[PBE] Sb2GaP2As in P3m1 (remark: doubtful: it relaxed to a cell whose proportions differ from the given one's by over 8%): electronic DOS in a window of about ±0.2 eV centered on the Fermi energy = 0.206 states/eV per atom
[PBEsol] AgIn2 in P6/mmm (remark: doubtful): electronic DOS in a window of about ±0.2 eV centered on the Fermi energy = 0.397 states/eV per atom
[SCC-DFTB (tight binding)] 4H-Ag in P63/mmc, +1.5% uniaxial strain along [1-100]: electronic DOS in a window of about ±0.2 eV centered on the Fermi energy = 0.346 states/eV per atom, Fermi velocity averaged over the Fermi surface = 11.30 10⁵ m/s, total energy per atom referenced to zero strain = 0.839 meV/atom, stress along the uniaxial loading direction (positive for tension) = 0.859 GPa
[RPBE] GaAlNAs in P3m1, +2.4% [11-20] uniaxial strain: electronic DOS in a window of about ±0.2 eV centered on the Fermi energy = 0.089 states/eV per atom
[r²SCAN] TaRu3 in Pm-3m: electronic DOS in a window of about ±0.2 eV centered on the Fermi energy = 1.058 states/eV per atom, Fermi velocity averaged over the Fermi surface = 5.065 10⁵ m/s
[PBEsol] Sr2GeReO6 in P-3m1 (remark: not the ground state): electronic DOS in a window of about ±0.2 eV centered on the Fermi energy = 0.242 states/eV per atom, spin polarization ratio near the Fermi energy = 42.82 %
[PBE] MoN in P6_3mc, relaxed at 10 GPa from wurtzite: electronic DOS in a window of about ±0.2 eV centered on the Fermi energy = 0.634 states/eV per atom, enthalpy relative to the NiAs-type phase = 346.6 meV/atom
[PBE+D3(BJ)] HfNbPtSe6 in P3m1: electronic DOS in a window of about ±0.2 eV centered on the Fermi energy = 0.342 states/eV per atom
[rev-vdW-DF2] MoReS2Se2 in P-6m2, -1.5% [11-20] uniaxial strain: electronic DOS in a window of about ±0.2 eV centered on the Fermi energy = 0.355 states/eV per atom
[LDA+SOC] Sb in Fm-3m: electronic DOS in a window of about ±0.2 eV centered on the Fermi energy = 0.708 states/eV per atom, Fermi velocity averaged over the Fermi surface = 13.02 10⁵ m/s
[PBEsol] Hf2Au in I4/mmm: electronic DOS in a window of about ±0.2 eV centered on the Fermi energy = 0.365 states/eV per atom, Fermi velocity averaged over the Fermi surface = 4.842 10⁵ m/s
[PBEsol] V in Im-3m: electronic DOS in a window of about ±0.2 eV centered on the Fermi energy = 1.789 states/eV per atom, Fermi velocity averaged over the Fermi surface = 3.901 10⁵ m/s, ħω_p (directional average) = 8.070 eV, orientation-averaged ρλ product = 3.497 10⁻¹⁶ Ω m² [experimental value: plasma energy = 5.16 eV (Drude fit by eye to infrared optical constants)]
[AM05] PbGe2C in R3m: electronic DOS in a window of about ±0.2 eV centered on the Fermi energy = 0.115 states/eV per atom
[PBEsol] Ta2Nb2Si3Ge in Pm: electronic DOS in a window of about ±0.2 eV centered on the Fermi energy = 0.397 states/eV per atom
[rev-vdW-DF2] HgSnSeTe in P-6m2: electronic DOS in a window of about ±0.2 eV centered on the Fermi energy = 0.353 states/eV per atom
[r²SCAN] ZnIn2O4 in I4/mmm: electronic DOS in a window of about ±0.2 eV centered on the Fermi energy = 0.087 states/eV per atom